Mo$_{3}$WS$_{8}$ in Imm2 (biaxially strained by -1% in the (010) plane) was studied in PBE+D3(BJ), where its hole mass (harmonic mean over directions) equals 0.737 m_e, its energy relative to the unstrained cell equals 3.417 meV/atom and its mean in-plane stress, positive in tension equals -2.990 GPa.
Within r2SCAN+rVV10, RuO$_{4}$ in C2/c (pressure: 8 GPa) is found to have a mean electron mass of 1.80 m_e.
Within GGA-PBEsol, MoW$_{3}$Si$_{8}$ in P2/m (ε$_{biax}$ = +3% in the (010) plane, all other strains zero) is found to have a density of states within about 0.4 eV of the Fermi level of 0.164 states/eV per atom, an energy relative to the unstrained cell of 41.67 meV/atom and a mean in-plane stress, positive in tension of 15.38 GPa.
Within r2SCAN+D4, zinc-blende GaN in F$\bar{4}$3m (remark: without LO-TO splitting) is found to have a top optical phonon of 559 cm-1. In experiments on it, the highest zone-centre phonon is 552 cm⁻¹.